Calculated properties

According to r2SCAN+D3(BJ), gamma′-GaSe [R-3m] has a volume of 24.6 Å^3/atom. Measurements on GaSe (P63/mmc) find a volume of 24.24 Å³/atom (diffraction).

According to r2SCAN meta-GGA, Hg3SSe2 [P3m1] has a volume of 28.4 Å^3/atom.

At the DFT-LDA level, Ta2O5 [Cmmm] (at 6 GPa) shows a volume of 13.2 Å^3/atom. Experiment gives Ta2O5 (Pmmm) at ambient pressure a volume of 12.73 Å³/atom (diffraction).

According to HSE06 hybrid DFT, LuTe [P4/nmm] has a volume of 27.2 Å^3/atom. In the lab, LuTe (Fm-3m) shows a volume of 26.48 Å³/atom (diffraction).

At the DFT-LDA level, Ca2Pd3Si [R-3m] shows a volume of 17.2 Å^3/atom.

At the DFT (PBEsol) level, HfNbCN [I4_1md] shows a volume of 11.3 Å^3/atom.

According to HSE06 hybrid DFT, LiAgSe [F-43m] has a volume of 20.2 Å^3/atom.

At the r2SCAN meta-GGA level, Rb2NaInBr4 [P2/m] shows a volume of 36.5 Å^3/atom.

At the EAM (force field) level, Ag5Cu [P4/mmm] shows a volume of 16.4 Å^3/atom.

According to DFT-LDA, hcp Ru ([11-20] axis strained uniaxially by +3%) has a volume of 13.3 Å^3/atom. Experimentally, unstrained Ru (P63/mmc) has a volume of 13.55 Å³/atom (diffraction).

According to r2SCAN meta-GGA, SrPd2Ga3 [P6/mmm] has a volume of 18.6 Å^3/atom.

At the r2SCAN meta-GGA level, FrCs3Br4 [Cmmm] ((010) in-plane biaxial strain of -1.5%) shows a volume of 48.5 Å^3/atom.